Simulation summary

[HSE06] O4PbPt (space group I4_1md): calculated band gap = 1.99 eV
[HSE06] Pb2Cr3As2O2 (space group I-4m2), -3% biaxial strain in the (001) plane, other dimensions held: calculated band gap = 0.00 eV
[HSE06] Hf3N6SbTa2 (space group P3m1): calculated band gap = 0.00 eV
[HSE06] AlIn2Sb3 (space group Cmcm): calculated band gap = 0.00 eV
[r2SCAN] NbGeC2 (space group P3m1), -1% biaxial strain in the (0001) plane: calculated band gap = 0.00 eV
[N12-SX] AgAuGe4P4 (space group P2/c): calculated band gap = 0.00 eV
[HSE12] Ga2MgN4Sn (space group Pmm2): calculated band gap = 2.07 eV
[HSE06] AuGa2Zn (space group Cmcm), keeping the CuZnGa2 lattice: calculated band gap = 0.00 eV
[HLE17] tetradymite Bi2STe2: calculated band gap = 0.79 eV; vs experiment: band gap 0.22 eV (polycrystal, from the Seebeck coefficient against temperature)
[HSE06] Ba3MnO6Sb2 (space group P-3m1): calculated band gap = 0.00 eV
[HSE06] HgSe7Zn6 (space group R3m): calculated band gap = 1.29 eV
[PBEsol+DMFT] Hf2MoCo6Al3 (space group P4/mmm): calculated band gap = 0.00 eV
[PBEsol+DMFT] Co6FeHf2 (space group C2/m), (010) in-plane biaxial strain of +2%: calculated band gap = 0.00 eV
[HSE12] AlNiScZn (space group F-43m): calculated band gap = 0.00 eV
[DD-r2SCANH] InSe2 (space group P1): calculated band gap = 1.48 eV
[OFR2] MoOs3 (space group Pmmn), (100) in-plane biaxial strain of +1.5%: calculated band gap = 0.00 eV
[r2SCAN+D3(BJ)] Ga3InSe8Tl4 (space group P3m1), (0001) in-plane biaxial strain of +1% (remark: doubtful: the gap is so narrow that the bands may be crossed or inverted): calculated band gap = 0.03 eV
[HSE06] ScTiHf2Pd12 (space group I4/mmm), -1.5% uniaxial strain along [100]: calculated band gap = 0.00 eV
[PBEsol] Al2LaO6Sc (space group P4/mmm): calculated band gap = 1.99 eV
[M08-SO] S4TiZr (space group P2/m), (100) in-plane biaxial strain of +1.5%: calculated band gap = 3.64 eV
[GW (G0W0 from r2SCAN)] Ba2S3Zn (space group Pnma), (001) in-plane biaxial strain of +0.8%: calculated band gap = 3.25 eV; vs experiment: unstrained Ba2S3Zn (Pnma): band gap 3.18 eV (powder, optical absorption spectrum)
[PBEsol+D3(BJ)] O2S (space group Aea2), at 2 GPa: calculated band gap = 2.45 eV
[HSEsol] Li2MgSiTe4 (space group I-42m): calculated band gap = 2.21 eV
[HSEsol] Al2Ga3Hf3 (space group Pmmm): calculated band gap = 0.00 eV
[SOGGA] Al2Ga5N7 (space group Imm2), Imm2 chemical order, 43% hetero-pairs: calculated band gap = 2.13 eV
[DSH] KO4Se (space group P-1): calculated band gap = 9.12 eV
[HSE06] 4H-Ge: calculated band gap = 0.53 eV
[r2SCAN] AgAuPd2Pt7 (space group Cm), (010) in-plane biaxial strain of +0.5%: calculated band gap = 0.00 eV
[r2SCAN+D3(BJ)] Sn2Pt3S5Se5 (space group P3m1): calculated band gap = 0.41 eV
[vdW-DF-cx] GeHgTe (space group C2/m), at 0.5 GPa: calculated band gap = 0.00 eV
[r2SCAN] MgCdHg2Se4 (space group I-42m), +2% biaxial strain in the (110) plane: calculated band gap = 0.48 eV
[r2SCAN] Ge6Se5Te (space group C2/m), -1% uniaxial strain along [010]: calculated band gap = 0.00 eV